Computed values

Ag3PO4 in P-3m1, trigonal, uniaxial strain ∥ [11-20]: +1% | HSE | average volume per atom 14.5 Å3/atom [experiment: unstrained Ag3PO4 (P-43n): volume 13.68 Å³/atom (diffraction)]
La5In in P4/mmm | HISS | computed energy gap 0.00 eV
Mg2STe in R3m, rhombohedral, [1-100]–[0001] shear strain: +4.5% | HSE | computed energy gap 2.31 eV
InB4P3As2 in Imm2, orthorhombic | GGA-PBEsol | enthalpy of formation -0.05 eV atom⁻¹